{"formula": "V3Mo2", "sg": "#166", "case": "(11-20) surface plane, 4.2 Å slab", "xc": "HSE06", "theoretical bandgap [eV]": 0.00}
{"formula": "ordered Ga0.4Al0.6N", "sg": "#12", "case": "(100) surface plane, 9.8 Å slab", "xc": "HSE06", "theoretical bandgap [eV]": 2.96, "lab value": "Ga0.4Al0.6N (alloy, P63mc): band gap 5.0 eV (film, 10 K, band-edge photoluminescence peak)"}
{"formula": "ordered MgZnSn0.5Si0.5O4", "sg": "#12", "xc": "HSE06@PBE", "theoretical bandgap [eV]": 3.87}
{"formula": "Ru2CoNi2Al5", "sg": "#123", "case": "(110) surface plane, 4.2 Å slab", "xc": "PBEsol+DMFT", "theoretical bandgap [eV]": 0.00}
{"formula": "TaAs2", "sg": "C2/m", "case": "(010) surface, 5.1 Å film", "xc": "r2SCAN", "theoretical bandgap [eV]": 0.00}
{"formula": "Y6Rh5Cu", "sg": "#65", "case": "(010) surface plane, 21.5 Å slab", "xc": "LDA", "theoretical bandgap [eV]": 0.00}
{"formula": "Mg3IrCu2", "sg": "#164", "case": "(10-10) surface plane, 3.8 Å slab", "xc": "HSE06", "theoretical bandgap [eV]": 0.00}
{"formula": "MgZrRuRh", "sg": "#216", "xc": "HSE06", "theoretical bandgap [eV]": 0.00}
{"formula": "Cs2BiF6", "sg": "P-3m1", "case": "(10-10) surface, 11.2 Å film", "xc": "PBEsol", "theoretical bandgap [eV]": 0.00}
{"formula": "TiTa2Ru4Al", "sg": "#166", "case": "(11-20) surface plane, 6.5 Å slab", "xc": "HSE06", "theoretical bandgap [eV]": 0.00}
{"formula": "AuCu5", "case": "(10-10)-oriented slab, film thickness ca. 12 Å, Miller–Bravais indices {11-20} in the hexagonal parent, Zn substitution at the outermost Cu positions", "xc": "HSE06", "theoretical bandgap [eV]": 0.00}
{"formula": "SrScP", "sg": "P4/nmm", "xc": "HSE06", "theoretical bandgap [eV]": 0.00}
{"formula": "ScHfP2", "sg": "#166", "case": "(10-10) surface plane, 4.2 Å slab", "xc": "HSE06", "theoretical bandgap [eV]": 0.00}
{"formula": "SrCaNF", "sg": "R3m", "case": "(11-20) surface, 9.0 Å film", "xc": "HSE06", "theoretical bandgap [eV]": 1.36}
{"formula": "ScPdCuSn", "sg": "F-43m", "case": "(110) surface, 9.1 Å film", "xc": "HSE06", "theoretical bandgap [eV]": 0.00}
{"formula": "V2SnPtS7Te", "sg": "Cm", "xc": "PBEsol+DMFT", "theoretical bandgap [eV]": 0.00}
{"formula": "In5GaAs2Sb4", "sg": "#5", "case": "(100) surface plane, 6.7 Å slab", "xc": "HISS", "theoretical bandgap [eV]": 0.95}
{"formula": "MoO3 (molybdenum(VI) oxide)", "sg": "#129", "xc": "HSE06", "theoretical bandgap [eV]": 0.79, "lab value": "MoO3 (α, orthorhombic): band gap 3.0 eV (bulk, approximate value)"}
{"formula": "TiPd4Al3", "sg": "#166", "xc": "HSE06", "theoretical bandgap [eV]": 0.00}
{"formula": "ScIn2N3", "sg": "Immm", "case": "(010) surface, 7.0 Å film", "xc": "r2SCAN+rVV10+SOC", "theoretical bandgap [eV]": 0.93}
{"formula": "RuSeTe", "sg": "#198", "xc": "rVV10", "theoretical bandgap [eV]": 0.49}
{"formula": "chalcopyrite LiGaTe2", "sg": "I-42d", "xc": "GW (G0W0 from PBE)", "theoretical bandgap [eV]": 2.60, "lab value": "band gap 2.31 eV (chalcopyrite)"}
{"formula": "Zn2Ge3O8", "case": "(100) film, about 10 Å thick (on the ordered crystal's own axes), with Cd for the outermost Zn", "xc": "r2SCAN", "theoretical bandgap [eV]": 2.21}
{"formula": "LiTlZnSe2", "sg": "#12", "case": "(110) surface plane, 11.6 Å slab", "xc": "HSE06", "theoretical bandgap [eV]": 2.45}
{"formula": "La2YIn3Te6", "sg": "#12", "xc": "PBEsol", "theoretical bandgap [eV]": 0.00}
{"formula": "Ca2MgAg3", "sg": "#164", "xc": "r2SCAN", "theoretical bandgap [eV]": 0.00}
{"formula": "RbAg3Te2", "sg": "#12", "case": "(110) surface plane, 13.0 Å slab", "xc": "PBEsol", "theoretical bandgap [eV]": 0.70}
{"formula": "Ca3Pt4Ga2", "sg": "#12", "case": "(001) surface plane, 16.9 Å slab", "xc": "LDA", "theoretical bandgap [eV]": 0.00}
{"formula": "Ge3Si", "sg": "P21/m", "xc": "HSE06", "theoretical bandgap [eV]": 0.76}
{"formula": "MgYPd", "sg": "#189", "case": "(10-10) surface plane, 6.4 Å slab", "xc": "PBEsol", "theoretical bandgap [eV]": 0.00}
{"formula": "CoPt3", "sg": "R-3m", "case": "(11-20) surface, 6.8 Å film", "xc": "HSE06", "theoretical bandgap [eV]": 0.00}
{"formula": "CaIn2S4 (calcium indium sulfide)", "sg": "#97", "xc": "HSE06", "theoretical bandgap [eV]": 3.13, "lab value": "CaIn2S4 (Fd-3m): optical gap 2.03 eV (powder, direct, hydrothermal microspheres, UV-Vis DRS Tauc plot)"}